With HSE, we obtain for CeSbBr6 (space group C2/m) a calculated band gap of 3.17 eV.
With HSE, we obtain for LiUO2(PO4)·4H2O (space group P4/n) a calculated band gap of 4.86 eV.
In the lab, InSe (layered bulk crystal, polytype not specified, R3m) shows a band gap of 1.35 eV (optical transmission). Calculations on indium monoselenide (InSe) (space group C2/m) with HSE yield a calculated band gap of 1.90 eV.
With HSE, we obtain for LiAc2RuO6 (space group C2/m) a calculated band gap of 2.55 eV.